DFT results

Crystal, Space group, Case, Theory, Remark, Result, experiment
WMoSn, No. 139, -, DFT-PBEsol, -, volume 18.4 Å³ per atom, -
body-centered cubic vanadium metal, -, "(111) facet, t_film = 16.2 Å", DFT (LDA), -, calculated band gap 0.00 eV, "bulk V (Im-3m): band gap 0 eV (a metal, no gap)"
Zr₃NbC₂N₂, No. 187, "Sb_Nb, substituted fraction x = 1/4", MS0, doubtful: it includes the strain energy of another functional's geometry, ΔE_sub 6.66 eV, -
ZrCuAl, No. 189, "(101̄0) facet, t_film = 22.7 Å", BEEF-vdW, -, calculated band gap 0.00 eV, -
Ca₅Mg₄Y, No. 123, "(110) facet, t_film = 5.5 Å", DFT-HSE06, doubtful: it includes the strain energy of another functional's geometry, surface energy per unit area 0.52 J m⁻², -
Cd₃Zn₂S₃Se₂, No. 44, "(100) facet, t_film = 6.0 Å", HISS, -, CBM depth below vacuum 3.60 eV, -
La₆SbTe₃S₂, No. 12, "(010) facet, t_film = 13.0 Å", DFT-r2SCAN, -, density of electronic states g(E) within roughly 0.2 eV on either side of the Fermi level 0.530 states/eV per atom, -
Mg₂Ga, No. 194, "(0001) facet, t_film = 21.6 Å", PET-OMAD-S (machine-learned potential), -, surface energy per unit area 0.55 J m⁻², -